[LDA] NiAl (nickel monoaluminide) (#166), (11-20) surface plane, 4.1 Å film: E_surf = 2.20 J m-2
[HSE06@PBE] GaAl6As5Sb2 (#8), neutral As_Sb (site 2 of 2), 42-atom cell: calculated max. energy gap near E_F = 0.895 eV, calculated electronic gap between occupied and empty levels = 0.895 eV
[LDA] TaRu2Al (#123), Pt_Ru, 1 in 16 (remark: doubtful: it includes the strain energy of another functional's geometry): substitutional energy = 0.31 eV
[PBE] W2IrPt (#25), neutral Pt_W (site 2 of 2), 32-atom cell: N(E) within ~0.4 eV of E_F = 0.611 states/eV per atom
[PBEsol] Hf2GeSiO8 (#12): reciprocal of the direction-averaged inverse hole effective mass = 1.738 m_0
[MACE-MPA-0 (machine-learned potential)] NaLiTaNbO6 (#146), neutral V_Li, 40-atom cell, from the pure elements: E_f = 3.66 eV
[PBE] BN (boron nitride) (#187), sheet, 3 layers: calculated lowest direct bandgap = 4.453 eV [lab value: BN (hexagonal (layered), P63/mmc): smallest direct gap 6.42 eV (film, 300 K, photocurrent excitation spectroscopy)]
[PBE] Zr3SeS5, sheet (remark: doubtful: it includes the strain energy of another functional's geometry): E_mix (reference: ZrSe2 and ZrS2 sheets of the same type) = -0.806 meV per atom
[optB88-vdW] Ta2WMoS8 (#25), neutral V_Ta (site 2 of 2), 24-atom cell: N(E) within ~0.4 eV of E_F = 0.526 states/eV per atom
[r2SCANh+D4] AlSb (aluminum antimonide) (#119): calculated bandgap energy = 1.93 eV [lab value: AlSb (phase not stated): band gap 1.6 eV (indirect, conduction minimum at X)]
[WC] BiF3 (Pnma), (100) surface, 9.8 Å film: electron affinity χ = 3.06 eV
[rev-vdW-DF2] ScGe2SbSe5 (#156), sheet, 2 layers (remark: doubtful): work function φ = 6.40 eV